* Hg₇Cu [#69]: HSE06 hybrid DFT V/N 23.1 Å³/atom
* Ag₂CuAu₉ [#12]: MS-B86bl theoretical energy band gap 0.00 eV
* SiTe₂ [#140]: HSE06+D3 theoretical min. direct gap 0.969 eV, harmonic mean of the directional hole effective masses 1.140 m₀
* AgSnBi₂Te₄ [#10], at 4 GPa: WC density of electronic states g(E) within roughly 0.2 eV on either side of the Fermi level 0.565 states/eV per atom
* Ge₂SiN₄ [#122], +2% uniaxial strain along [001], other dimensions held: HSE06 hybrid DFT E_onset (α = 10 μm⁻¹) 5.798 eV, reflectance at 589 nm 13.02 %, 589 nm refractive index 2.129, extinction coefficient at 589 nm 0.000, 193 nm refractive index 2.685, extinction coefficient at 193 nm 0.293
* Ga₂Al₄P₃As₃ [#6]: DFT-LDA harmonic mean of the directional hole effective masses 0.227 m₀
* Sr₂Ca₂Sb₂S [#139], +6.75% shear strain between [001] and [110]: DFT (PBEsol) effective mass of electrons 0.24 m₀
* MoCoGaC [#187]: PET-OMat-S (machine-learned potential) (remark: without LO-TO splitting) ω_max(Γ) 585 1/cm
* Nb₃S₂ [#139]: r2SCAN+rVV10 density of electronic states g(E) within roughly 0.2 eV on either side of the Fermi level 0.458 states/eV per atom
* C₁₆H₈Te₃ [#19]: r2SCAN+D3(BJ) (remark: doubtful) harmonic mean of the directional hole effective masses 2.436 m₀
* Sb4S2Se3Te [Pm]: PET-OMAD-S+D3(BJ) (machine-learned potential) E_f -0.22 eV per atom
* ordered AlP₀.₂As₀.₈ [#44]: DFT (PBEsol) incompressibility 75 GPa
* Mg₂SiGeO₆ [#1]: PET-OMat-S (machine-learned potential) V/N 11.3 Å³/atom
* NaLiZnS₂ [#119]: PBEsol0 theoretical min. direct gap 3.839 eV [expt.: NaLiZnS2 (alloy, P-3m1): band gap 3.41 eV (UV-Vis transmission)]
* Mg₂Sc₂O₅ [#194]: SCAN V/N 12.2 Å³/atom
* Cd₂NF [#227]: PET-MAD-S 1.6 (machine-learned potential) V/N 14.4 Å³/atom
* Cd₅ZnS₃Se₃ [#156]: HSE06@PBE theoretical energy band gap 1.52 eV
* NbSnAs [P4/nmm], on the lattice of NbGeAs: vdW-DF3-opt1 density of electronic states g(E) within roughly 0.2 eV on either side of the Fermi level 0.294 states/eV per atom
* Au₆In [#148]: DFT (PBEsol) (remark: without LO-TO splitting) ω_max(Γ) 138 1/cm
* PdNiPtSi2 [Pmc21], +2.4% biaxial strain in the (100) plane: r2SCAN+SOC density of electronic states g(E) within roughly 0.2 eV on either side of the Fermi level 0.196 states/eV per atom
* Pd₇PbAs₂ [#139]: r2SCAN-L reflectance at 589 nm 57.69 %, 589 nm refractive index 2.422, extinction coefficient at 589 nm 3.345, 193 nm refractive index 1.544, extinction coefficient at 193 nm 1.660
* ZnO [#156], +1.2% biaxial strain in the (0001) plane: r2SCAN+D3(BJ) harmonic mean of the directional hole effective masses 0.576 m₀ [expt.: unstrained ZnO (wurtzite, P63mc): hole mass 0.59 m_e (single value)]
* Cd₂SnGeAs₄ [#121]: r2SCAN meta-GGA density of electronic states g(E) within roughly 0.2 eV on either side of the Fermi level 0.068 states/eV per atom
* Sr₄Zr₃TiO₁₂ [#123], at 2 GPa: HSE06 hybrid DFT theoretical min. direct gap 3.658 eV
* HfNb₃C₂P₂ [#156]: HSE06 hybrid DFT theoretical energy band gap 0.00 eV
* ε-Ni₃N: OFR2 density of electronic states g(E) within roughly 0.2 eV on either side of the Fermi level 0.602 states/eV per atom
* MoCu3S4 [P-43m], on the lattice of MoCu3Se4: DFT (PBEsol) stiffness matrix element C44 17.74 GPa, maximum spin magnetic moment on a single atom 0.501 Bohr magnetons, Poisson's ratio (Voigt–Reuss–Hill average) 0.284, longitudinal sound velocity vl (polycrystalline) 3.525 km s⁻¹, polycrystalline shear wave velocity 1.935 km s⁻¹, elastic-constant Debye temperature TD 232.9 K
* NbGeO₄ [#65], +1% biaxial strain in the (001) plane: BEEF-vdW density of electronic states g(E) within roughly 0.2 eV on either side of the Fermi level 0.267 states/eV per atom, strain energy 2.471 meV per atom, average in-plane stress (tensile positive) 3.812 GPa
* MnCo₂InN [#123], +0.8% uniaxial strain along [001]: DFT (PBEsol) a 3.829 Å, lattice constant c 3.830 Å, crystal density 8.920 g cm⁻³, average nearest-neighbour interatomic distance 2.073 Å, shortest bond length from N to its first coordination sphere 1.914 Å, longest N–neighbour distance in the first coordination sphere 1.915 Å
* MgBe₂Zn₂S₅ [#160], -1% biaxial strain in the (10-10) plane: DFT (PBEsol) harmonic mean of the directional hole effective masses 0.537 m₀, strain energy 1.806 meV per atom, average in-plane stress (tensile positive) -1.532 GPa
* TiCo5Al4 [P4/mmm]: SevenNet-l3i5 (machine-learned potential) V/N 11.9 Å³/atom
* K3Cl2Br [P-3m1]: DFT-LDA V/N 29.4 Å³/atom